Computed values

| Crystal | Symmetry | System | observed | Functional | Calculated bandgap energy [eV] |
|---|---|---|---|---|---|
| Na2Sr2ZnHgBi2 | P-4m2, #115 | 2/2 SL | - | HSEsol | 0.5 |
| rock-salt HgSe | Fm-3m | - | HgSe (F-43m): band gap = 0.0 eV (zero-gap material) | TM | 0.0 |
| AgGa3AsPSe2 | Pmm2 | 3 + 3 superlattice | - | r²SCAN | 0.7 |
| Ir2Co3 | I4/mmm, #139 | - | - | vdW-DF-cx | 0.0 |
| rock-salt ZnO | Fm-3m | - | ZnO (P63mc): band gap = 3.2 eV (300 K) | HSE06 | 2.6 |
| Hf2Al | Cmcm | - | - | r²SCAN-L | 0.0 |
| AgIn3Sb2Se2 | P-4m2, #115 | - | - | r²SCAN+rVV10 | 0.0 |
| CsRhS2 | R-3m, #166 | - | - | HISS | 2.8 |
| MgCdY6Al4 | P4/mmm, #123 | 1/1 SL | - | LDA | 0.0 |
| Co4NiAg | Amm2, #38 | - | - | PBEsol | 0.0 |
| Hf2Zr2CN2 | P2 | 2 + 2 superlattice | - | PBEsol | 0.0 |
| CrMoAs4 | P-6m2, #187 | 1/1 SL | - | PBEsol | 0.0 |
| TaFe2Ni2Zn | Imm2, #44 | 1/1 SL | - | HISS | 0.0 |
| Pt2Pd2SiGe | P4mm, #99 | 1/1 SL | - | sX-LDA | 0.0 |
| In2SeS | P2/m, #10 | 1/1 SL | - | HSE06 | 1.8 |
| SnAt2 | - | sheet, two layers, parallel, At over At | - | r²SCAN | 1.6 |
| Al2Si2SbP | Pc | 2 + 2 superlattice | - | HSE06 | 1.1 |
| Cu2AlGaS4 | P222_1, #17 | 2/2 SL | - | HSE06 | 2.6 |
| HfAuIn | F-43m, #216 | - | - | HSE12 | 0.7 |
| CsZnAs | P63/mmc | - | - | HSE06 | 1.2 |
| GaSe | - | free-standing 2D crystal, bilayer, 0° twist, Se atop Se | - | HSE06+D3 | 2.5 |
| Zr4SeS | C2/m, #12 | - | - | HSE06 | 0.0 |
| Cu4SnGeS2Te4 | Pmn2_1, #31 | 2/2 SL | - | r²SCAN | 0.0 |
| chalcopyrite MgSiAs2 | - | - | band gap = 1.83 eV | HSE06 | 1.8 |
| Ni3HgAlGa | Pmmm, #47 | 1/1 SL | - | LDA | 0.0 |
| HfZrTiRuN4 | P2/m | 1 + 1 superlattice | - | r²SCAN | 0.0 |
| Rb4ZnCdPbSn | Cm, #8 | - | - | evGW0@r²SCAN | 0.8 |
| ZrSnS2TeSe | Pm, #6 | 1/1 SL | - | HISS+SOC | 0.0 |
| Zr2Fe | I4/mmm, #139 | - | Zr2Fe (C16, I4/mcm): band gap = 0 eV (a metal, no gap) | PBEsol+DMFT | 0.0 |
| Ta4MnP | P4/mcc, #124 | - | - | PBEsol+DMFT | 0.0 |
| ZrGeO4 | Cmmm | - | - | AM05 | 1.4 |
| CsK2Au3As2 | R-3m, #166 | - | - | SCAN0 | 2.5 |